{"formula": "Pt5NiAl9", "sg": "P3m1", "case": "neutral Ni-on-Al antisite (site 3 of 9), 45-atom cell", "xc": "EV93", "near-Fermi-level density of states (DOS, window half-width ≈ 0.4 eV) [states/eV per atom]": 0.271}
{"formula": "ScTlGeCl6", "sg": "#149", "xc": "vdW-DF3-opt2", "remark": "doubtful", "directionally averaged hole effective mass (harmonic mean) [mₑ]": 5.364}
{"formula": "Mo-Pd compound MoPd2", "sg": "#63", "case": "(100) slab, 16.4 Å thick", "xc": "DFT (LDA)", "work function [eV]": 5.4}
{"formula": "Sc-Ir-Zn compound Sc3Ir2Zn", "sg": "#123", "case": "neutral Ir_Sc center (14-fold site), 24-site supercell, all Δμ = 0 relative to the elemental phases", "xc": "DFT-HSE06", "remark": "doubtful: it includes the strain energy of another functional's geometry", "energy of formation [eV]": 1.7}
{"formula": "Hf-Pd-Ni-Al compound Hf2PdNi3Al2", "sg": "#115", "case": "neutral Pd_Ni center (site 1 of 3), 32-atom simulation cell", "xc": "DFT-PBEsol", "near-Fermi-level density of states (DOS, window half-width ≈ 0.4 eV) [states/eV per atom]": 0.624}
{"formula": "alpha-elemental tantalum", "xc": "r2SCAN+SOC", "near-Fermi-level density of states (DOS, window half-width ≈ 0.4 eV) [states/eV per atom]": 1.322}
{"formula": "γ-trititanium pentaoxide", "sg": "#15", "case": "Bi_Ti center (site 1 of 2), substituted fraction x = 1/12", "xc": "DFT-PBEsol", "substitutional energy [eV]": 5.5}
{"formula": "Pd-Bi compound Pd4Bi3", "sg": "#139", "xc": "DFT-r2SCAN", "V/N [Å³/atom]": 20}
{"formula": "Fe-Pt-Zn compound FePt2Zn", "sg": "#123", "case": "(110) slab, 5.9 Å thick", "xc": "DFT-HSE06", "near-Fermi-level density of states (DOS, window half-width ≈ 0.2 eV) [states/eV per atom]": 0.232, "spin polarization near the Fermi level [%]": -13.34, "maximum atom-resolved spin moment [μ_B]": 3.546}
{"formula": "scheelite-type zirconium orthogermanate", "case": "Si_Ge center, 25% Si-doped", "xc": "r2SCANh", "theoretical maximum bandgap in the neighbourhood of the Fermi energy [eV]": 5.507, "theoretical electronic gap between occupied and empty levels [eV]": 5.507}
{"formula": "ordered CoGa0.75Al0.25", "sg": "#123", "xc": "DFT-PBEsol", "elastic modulus C33 [GPa]": 270.3, "elastic modulus C44 [GPa]": 130.2, "Poisson's ratio (Voigt–Reuss–Hill average)": 0.307, "speed of sound (longitudinal, polycrystalline) [km/s]": 6.080, "transverse wave speed c_T in a polycrystalline solid [km/s]": 3.209, "Debye temperature Θ_D from the average sound velocity [K]": 474.6}
{"formula": "Mg3Y3CuZnAl", "sg": "P-6", "case": "Lu substituting for Y, 1 in 9", "xc": "DFT-HSE06", "near-Fermi-level density of states (DOS, window half-width ≈ 0.4 eV) [states/eV per atom]": 0.575}
{"formula": "Mo3VSe7Te", "sg": "Cm", "case": "sheet, 1 layer", "xc": "rVV10", "near-Fermi-level density of states (DOS, window half-width ≈ 0.2 eV) [states/eV per atom]": 0.575}
{"formula": "LaTeO4F", "sg": "#12", "case": "neutral Vac_O center (site 3 of 3), 28-site supercell, all Δμ = 0 relative to the elemental phases", "xc": "MACE-MPA-0 (machine-learned potential)", "energy of formation [eV]": 1.1}
{"formula": "radium tin fluoride RaSnF6", "sg": "#148", "case": "neutral Li_i center, 24-atom simulation cell", "xc": "DFT-HSE06", "theoretical maximum bandgap in the neighbourhood of the Fermi energy [eV]": 4.797, "theoretical electronic gap between occupied and empty levels [eV]": 1.356, "total magnetization of the cell [μ_B]": 1, "maximum atom-resolved spin moment [μ_B]": 0.252}
{"formula": "ordered Zr0.625Ti0.375N", "sg": "#10", "xc": "DFT-PBEsol", "near-Fermi-level density of states (DOS, window half-width ≈ 0.4 eV) [states/eV per atom]": 0.367}
{"formula": "Ba2PdO2F2", "sg": "#139", "case": "K_Ba center, substituted fraction x = 1/10", "xc": "DFT-PBEsol", "near-Fermi-level density of states (DOS, window half-width ≈ 0.4 eV) [states/eV per atom]": 0.463}
{"formula": "barium selenide Ba2Se3", "sg": "#36", "case": "neutral Se_i center, 30-atom simulation cell", "xc": "DFT-HSE06", "theoretical maximum bandgap in the neighbourhood of the Fermi energy [eV]": 2.090, "theoretical electronic gap between occupied and empty levels [eV]": 2.090}
{"formula": "Y-Ir-Rh compound Y2IrRh", "sg": "#123", "xc": "PBEsol+DMFT", "maximum dynamically screened moment of a d shell in the paramagnetic state [μ_B]": 0.090, "largest instantaneous d-electron local moment [μ_B]": 1.181}
{"formula": "barium palladium telluride BaPdTe", "case": "(110)-cut slab, around 11 Å in thickness, indices relative to the ordered structure's axes, outermost Ba exchanged for Ca", "xc": "DFT-r2SCAN", "ionization potential [eV]": 4.1}
{"formula": "Pd-Cu-Al compound Pd4CuAl3", "sg": "#123", "case": "(110) slab, 4.3 Å thick", "xc": "DFT-r2SCAN", "γ_surf [J/m²]": 1.4}
{"formula": "zirconium nitride Zr3N2", "sg": "#71", "xc": "DFT-PBEsol", "bulk modulus K [GPa]": 194}
{"formula": "Fe-Pt-Pd compound FePt4Pd4", "sg": "#139", "case": "(110) slab, 11.6 Å thick", "xc": "MS1", "magnetic moment [μB/atom]": 0.6}
{"formula": "hafnium niobium titanium carbide HfNb2Ti3C6", "sg": "#12", "case": "B_C center (site 2 of 2), substituted fraction x = 1/18", "xc": "r2SCAN+SOC", "near-Fermi-level density of states (DOS, window half-width ≈ 0.4 eV) [states/eV per atom]": 0.251}
{"formula": "Mn-Fe-Zn-Al compound MnFe3Zn2Al2", "sg": "#69", "xc": "PET-OMat-S (machine-learned potential)", "remark": "doubtful: it relaxed to a cell whose proportions differ from the given one's by over 8%", "G_VRH [GPa]": 57.68, "isotropic Young's modulus in the Voigt–Reuss–Hill (VRH) scheme [GPa]": 148.3, "highest Gamma-point phonon wavenumber of the calculated cell [cm^-1]": 347.5, "energy relative to the composition-weighted average of Fe2ZnAl and Mn2ZnAl in their P4/mmm forms [meV per atom]": -5.485, "Poisson's ratio (Voigt–Reuss–Hill average)": 0.286, "speed of sound (longitudinal, polycrystalline) [km/s]": 5.397}
{"formula": "Zr3Pd3GeSi2", "sg": "#44", "xc": "DFT-r2SCAN", "enthalpy of formation [eV atom⁻¹]": -0.9}
{"formula": "Hf2Ti2SSe7", "sg": "#156", "case": "Sc_Ti center (site 2 of 2), 12.5% Sc-doped", "xc": "DFT-r2SCAN", "remark": "doubtful: the average over energy may be far from the value at the Fermi level itself, and can even change the other way", "near-Fermi-level density of states (DOS, window half-width ≈ 0.4 eV) [states/eV per atom]": 0.154}
{"formula": "InSe", "case": "(001) film, about 9 Å thick, with Al for the outermost In", "xc": "DFT (LDA)", "work function [eV]": 4.7}
{"formula": "diiron trioxide", "sg": "#167", "xc": "DFT-PBEsol", "near-Fermi-level density of states (DOS, window half-width ≈ 0.4 eV) [states/eV per atom]": 0.743, "spin polarization near the Fermi level [%]": -78.72, "maximum atom-resolved spin moment [μ_B]": 0.893, "measured": "ordered moment = 4.22 μB (for Fe)"}
{"formula": "radium yttrium molybdenum oxide Ra2YMoO6", "sg": "#225", "xc": "DFT-PBEsol", "near-Fermi-level density of states (DOS, window half-width ≈ 0.2 eV) [states/eV per atom]": 0.347, "G_VRH [GPa]": 81.84, "isotropic Young's modulus in the Voigt–Reuss–Hill (VRH) scheme [GPa]": 207.5, "elastic modulus C11 [GPa]": 287.0, "elastic modulus C12 [GPa]": 80.12, "elastic modulus C44 [GPa]": 69.94}
{"formula": "Sc-Rh-Cu-Zn compound Sc4Rh2CuZn", "sg": "#166", "case": "neutral Vac_Sc center (8-fold site), 32-atom simulation cell", "xc": "DFT-HSE06", "near-Fermi-level density of states (DOS, window half-width ≈ 0.4 eV) [states/eV per atom]": 0.517}
{"formula": "Ru-Co-Al compound RuCoAl2", "sg": "#25", "case": "neutral Ru_Co center (next to 8 Al, 4 Co and 2 Ru), 24-atom simulation cell", "xc": "DFT (LDA)", "near-Fermi-level density of states (DOS, window half-width ≈ 0.4 eV) [states/eV per atom]": 0.638}